Calculated properties

At the hybrid DFT (HSE06) level, Ag₂HgSSe₃Sn [Cm, No. 8] shows a theoretical band gap of 0.6 eV.
According to DFT (r2SCAN), CaN₂Zn₂ [P3̄m1, No. 164] has a density of 5.38 g/cm³, an energy above competing phases of -94 meV/atom and a cohesive energy of 3.46 eV/atom.
According to DFT (r2SCAN), Al₆MoO₁₂ [R3̄, No. 148] has a formation energy of -2.9 eV per atom.
At the r2SCAN+rVV10 level, In₂S₆Zn₃ [P3m1, No. 156] shows a bulk modulus of 68 GPa.
At the r2SCAN, for the best-conducting or the mean polarisation level, Bi₄Pr₅Te [I4/m, No. 87] shows an energy of the lowest plasmon for the best-conducting or the mean polarisation of 0.75 eV.
According to DFT (r2SCAN), Ca2PdPt2 [Immm] has a theoretical band gap of 0.0 eV.
At the r2SCAN, harmonic level, CaCu₅ [P6/mmm, No. 191] (element: Ca) shows a lowest optical phonon at Γ (negative if imaginary) by r2SCAN of 102 cm⁻¹, a highest phonon at Γ without the LO shift by r2SCAN of 263 cm⁻¹, a lowest phonon among the waves that double the cell (negative if imaginary) by r2SCAN of 53 cm⁻¹, a most imaginary phonon (negative, or 0 if there is none) by r2SCAN of 0 cm⁻¹, a top of the phonon spectrum by r2SCAN of 282 cm⁻¹ and a mean phonon frequency by r2SCAN of 158 cm⁻¹.
At the DFT (r2SCAN) level, Fe₃Sc₂Si [P6₃/mmc, No. 194] shows a transmittance of daylight through a film 10 nm thick of 19 %, a plasmonic quality −ε1/ε2 at 633 nm of 0.05, a reflectance at 633 nm of 57 %, a contrast of the reflectance between polarisations at 633 nm of 12 points, a mean ε2 of the transitions between bands from 800 to 2500 nm of 43.6 and a mean absorption of a small sphere in water from 700 to 1350 nm of 3.7 μm² per μm³.
According to Boltzmann equation in r2SCAN+rVV10, with Mg's mass set to 9, AsMgPSi [Cc, No. 9] (temperature: 300, mass of: Mg, mass: 9.0) has a mean lattice thermal conductivity at 300 K by the Boltzmann equation in r2SCAN, with one element's mass changed of 22.34 W/(m K), a lattice thermal conductivity in its best direction at 300 K by the Boltzmann equation in r2SCAN, with one element's mass changed of 25.07 W/(m K), a lattice thermal conductivity in its worst direction at 300 K by the Boltzmann equation in r2SCAN, with one element's mass changed of 20.60 W/(m K), a ratio of the best direction's lattice thermal conductivity to the worst's at 300 K by the Boltzmann equation in r2SCAN, with one element's mass changed of 1.22, a mean lattice thermal conductivity with one isotope of each element at 300 K by the Boltzmann equation in r2SCAN, with one element's mass changed of 22.49 W/(m K) and a mean width of the phonons, as a share of their frequency, at 300 K by the Boltzmann equation in r2SCAN, with one element's mass changed of 0.50 %.
At the Boltzmann equation in r2SCAN level, NaInW2O8 [P2/c] shows a share of the lattice thermal conductivity that is tunnelling between modes at 300 K by the Boltzmann equation in r2SCAN of 10.65 %, a ratio of the best direction's lattice thermal conductivity to the worst's at 300 K by the Boltzmann equation in r2SCAN of 2.98, a lattice thermal conductivity in its worst direction at 300 K by the Boltzmann equation in r2SCAN of 1.83 W/(m K), a mean width of the phonons, as a share of their frequency, at 300 K by the Boltzmann equation in r2SCAN of 1.93 % and a mean lattice thermal conductivity in r2SCAN at 300 K of 3.32 W/(m K).
At the r2SCAN+rVV10 level, NaPb4S5 [Immm] shows a density of 6.76 g/cm³, an energy above competing phases of 13 meV/atom, a cohesive energy of 3.60 eV/atom and a states at Fermi level of 0.36 per eV per atom.
According to hybrid DFT (HSE06), GaO₆Sm₃ [Cmc2₁, No. 36] (remark: 4f moments left out) has a net magnetic moment of 0.0 μB per atom.
At the r2SCAN+U level, CuF₂O₃W [P2₁/m, No. 11] shows a formation energy of -2.1 eV per atom.
At the r2SCAN, for the best-conducting or the mean polarisation level, Cu₉SrZn₂ [I4₁/amd, No. 141] (remark: above a zero of ε1 at 7.17 eV that is too damped to count) shows an energy of the lowest plasmon for the best-conducting or the mean polarisation of 10.51 eV.
According to DFT (r2SCAN), Ge₄Hf₃Sc₂ [Pnma, No. 62] has a lowest optical vibration of 38 cm⁻¹, a highest vibration at Γ, without the longitudinal shift of 246 cm⁻¹ and a frequency of Sc in step with its own copies of 188.3 cm⁻¹.
At the HSE06+D3 level, OTeZr [P4/nmm, No. 129] (temperature: 300) shows a lattice thermal conductivity in its best direction at 300 K by the Boltzmann equation in HSE06 of 15.57 W/(m K), a mean lattice thermal conductivity with one isotope of each element at 300 K by the Boltzmann equation in HSE06 of 11.72 W/(m K), a share of the heat-carrying phonons' scattering that is by four-phonon collisions at 300 K by the Boltzmann equation in HSE06 of 3.0 %, a free path beyond which half of the heat is carried at 300 K by the Boltzmann equation in HSE06 of 42.3 nm, a lattice thermal conductivity along a at 300 K by the Boltzmann equation in HSE06 of 15.57 W/(m K) and a lattice thermal conductivity along b at 300 K by the Boltzmann equation in HSE06 of 15.57 W/(m K).
According to r2SCANh, vaterite-type erbium orthoborate [C2/c, No. 15] has a volume of 11 Å³ per atom. As measured, it has a volume of 10.79 Å³/atom (293 K, diffraction).
According to DFT (r2SCAN), BeO₂Zn [Pna2₁, No. 33] has a theoretical band gap of 3.5 eV.
At the r2SCAN+rVV10 level, Bi₃In₄Pb [I4/mcm, No. 140] shows a shear modulus of 12 GPa and a Young's modulus of 33 GPa.
According to G₀W₀@r2SCAN, LiAsO₃ (lithium metaarsenate) [C2/c, No. 15] (start: r²SCAN, carriers: holes) has a hole mass by G0W0, in the lightest direction of 2.61 mₑ, a hole mass by G0W0, in the heaviest direction of 10.03 mₑ, an assured density-of-states mass of the holes by G0W0 of 5.16 mₑ, a complexity factor of the holes by G0W0 of 1.5 and an assured complexity factor of the holes by G0W0 of 1.5.
According to r2SCAN+rVV10, Bi₂Ge₂Zr₅ [Cmce, No. 64] has a net magnetic moment of 0.0 μB per atom.
At the DFT (r2SCAN) level, Al₄Mo₂Zr [I4/mmm, No. 139] shows a shear modulus of 90 GPa and a Young's modulus of 226 GPa.
At the r2SCANh level, ordered Ba₀.₅Sr₀.₅O [R3̄m, No. 166] shows a theoretical least direct gap of 3.80 eV, a density of 5.60 g/cm³ and an energy above competing phases of 23 meV/atom.
At the Meep, on r2SCAN+U with the gap of HSE06 level, BaGeO₆Te [P312, No. 149] shows a wire-grid extinction ratio at 193 nm of 11.9 dB and a wire-grid transmittance at 193 nm of 51 %.